Calculated properties

orthorhombic LaTaN2O (space group Fmmm, No. 69), ε_biax = +1% in the (100) plane by HSE06 hybrid DFT -> calculated lowest direct bandgap 1.643 eV, total energy per atom referenced to zero strain 4.025 meV per atom, ⟨σ∥⟩ (tension positive) 5.184 GPa; vs experiment: unstrained LaTaN2O (alloy, Imma): band gap 2.0 eV (optical measurement)
trigonal Fe7Co2 (space group P-3m1, No. 164), ε_biax = +1% in the (0001) plane by GGA-PBEsol -> mean density of states in a window of roughly ±0.2 eV centred on EF 0.619 states/eV per atom, electron spin polarization in an energy window around EF 9.25 %, largest atomic spin magnetic moment 2.557 μ_B, ⟨σ∥⟩ (tension positive) 4.288 GPa
tetragonal Ti4CrS4 (space group I4/m, No. 87) by MACE-MPA-0 (machine-learned potential) -> bulk modulus B0 109 GPa
tetragonal SeO3 (selenium trioxide) (space group P-421c, No. 114) by evGW0@r2SCAN -> calculated bandgap energy 5.9 eV